CoCu (space group C2/m), (100) surface, 16.5 Å film | PBE | calculated band gap 0.00 eV
tetragonal BaFe2As2 (space group I4/mmm), (101) surface, 7.6 Å film | r2SCAN (remark: doubtful: it includes the strain energy of another functional's geometry) | surface energy 1.22 J/m²
AlGa₃N₂P₂ (space group Cmm2, #35) | PBEsol | lattice constant a 7.013 Å | lattice constant b 7.036 Å | lattice constant c 4.936 Å
In₂AlB₃N₆ (space group P31m, #157) | PET-MAD-S 1.6 (machine-learned potential) | highest zone-centre vibration of the computed cell 1119 cm⁻¹
rock-salt NaH, neutral H vacancy defect (v_{H}), 32-atom simulation cell | PBE | calculated widest gap near the Fermi level 2.028 eV | calculated gap between filled and empty levels 0.353 eV
NbP (space group Imm2, #44), biaxially strained by -3% in the (100) plane | PBE | lattice constant a 3.242 Å | lattice constant b 3.442 Å | lattice constant c 11.09 Å
RhLi₄H₄ (space group I4/m, #87) | PBE | volume 9.0 Å³ per atom; vs experiment: volume = 9.18 Å³/atom (diffraction)
YRu2Si2 (space group I4/mmm), (100) surface, 4.1 Å film | PET-MAD-S 1.6 (machine-learned potential) | surface energy 2.36 J/m²
hcp Cu (space group P6₃/mmc, #194), (0001) surface plane, 6.2 Å thick film | PBEsol | calculated band gap 0.00 eV; vs experiment: bulk Cu (Fm-3m): band gap = 0 eV (a metal, no gap)
Cu2Sb-type AlMnGe | PBEsol | magnetic moment 0.58 μB per atom; vs experiment: saturation moment per atom = 0.567 μB (Cu2Sb type, spontaneous moment)
Be3Cu (space group C2/m), (001) surface, 12.8 Å film | PBEsol | work function 4.58 eV
MoHfN₂ (space group P-6m2, #187), (11-20) surface plane, 8.8 Å thick film | PBEsol | density of states within about 0.2 eV of the Fermi level 0.442 states/eV per atom
CuAgCo (space group P3m1, #156), Mn replacing Co (Mn_{Co}), 25% Mn doping | optB86b-vdW (remark: not the ground state) | density of states within about 0.4 eV of the Fermi level 0.797 states/eV per atom | spin polarisation near the Fermi level -50.89 % | net spin moment of the cell 7.945 μB | largest spin moment on one atom 3.402 μB
hexagonal NbSi₂, (0001) surface plane, 8.8 Å thick film | PBE | work function 3.97 eV; vs experiment: NbSi2 (P6222): work function = 4.2 eV
Ti₂ZrN₃ (space group P-3m1, #164), (10-10) surface plane, 5.3 Å thick film | PET-OMAD-S (machine-learned potential) | surface energy 3.04 J/m²
SnZnO₃ (space group C2/m, #12), (100) surface plane, 12.6 Å thick film | optB86b-vdW+U | calculated smallest direct gap 0.791 eV; vs experiment: bulk SnZnO3 (R-3): band gap = 3.7 eV (powder, optical absorption)
AuPt (space group P-6m2, #187), (11-20) surface plane, 6.9 Å thick film | PBE | density of states within about 0.2 eV of the Fermi level 0.735 states/eV per atom
monoclinic HfO₂, (010) surface plane, 7.8 Å thick film | revPBE | ionization energy 3.42 eV
Rh₃LiNa₂O₆ (space group C2/m, #12), neutral Rh-on-Na antisite (Rh_{Na}), 36-atom simulation cell | PBE | net spin moment of the cell 2 μB | largest spin moment on one atom 1.254 μB
WGeSi (space group P4/nmm, #129) | PBEsol | density of states within about 0.4 eV of the Fermi level 0.204 states/eV per atom
PdFeZrSi₂ (space group I-4m2, #119), (100) surface plane, 5.8 Å thick film | PBE (remark: doubtful) | work function 4.41 eV
AuCeSb₂ (space group P4/nmm, #129), (100) surface plane, 4.4 Å thick film | PBEsol | spin polarisation near the Fermi level 66.61 % | largest spin moment on one atom 0.739 μB
NbTaY₆O₁₄ (space group C2/m, #12) | PBE | calculated band gap 2.98 eV
Cu₄AuY (space group F-43m, #216), Sc replacing Y (Sc_{Y}), 1/4 substitution | vdW-DF-cx | density of states within about 0.4 eV of the Fermi level 0.491 states/eV per atom
WC-type NbN (space group P-6m2, #187), (11-20) surface plane, 8.8 Å thick film | PW91 | work function 4.11 eV; vs experiment: NbN (phase not stated): work function = 3.92 eV
CuAl2-type CrSb₂, (101) surface plane, 6.5 Å thick film | PBE | mean distance to the nearest neighbour 2.750 Å | distance between the film's outermost nuclei 4.973 Å | shortest distance between two atoms 2.747 Å
Ga₂AlInAs₂BiSb (space group Pm, #6), neutral Sb vacancy defect (v_{Sb}), pure-element reservoirs, 32-atom supercell | PBE (remark: doubtful: it includes the strain energy of another functional's geometry) | formation energy 1.42 eV
ordered NbAs₀.₅P₀.₅ (space group Imm2, #44), (010) surface plane, 6.8 Å thick film | PET-OMat-S (machine-learned potential) | surface energy 2.31 J/m²
GaInAlN3 (space group C2/m) | PET-OMAD-S (machine-learned potential) | volume 10.1 Å³ per atom
Na₄RbK₃Te₄ (space group P-43m, #215) | SevenNet-0+D3(BJ) (machine-learned potential) | transverse speed of sound in a polycrystal 1.043 km/s | elastic Debye temperature 103.9 K
bixbyite In2O3 (space group Ia-3), Cd substituting for In (site 2 of 2), 1 in 16 | PBEsol | net spin moment of the cell 0.999 μB | largest spin moment on one atom 0.091 μB
beta-GaSe, two-dimensional crystal, 1 layer thick | PBEsol+D3 | electron affinity 3.62 eV; vs experiment: GaSe (phase not stated): electron affinity = 3.35 eV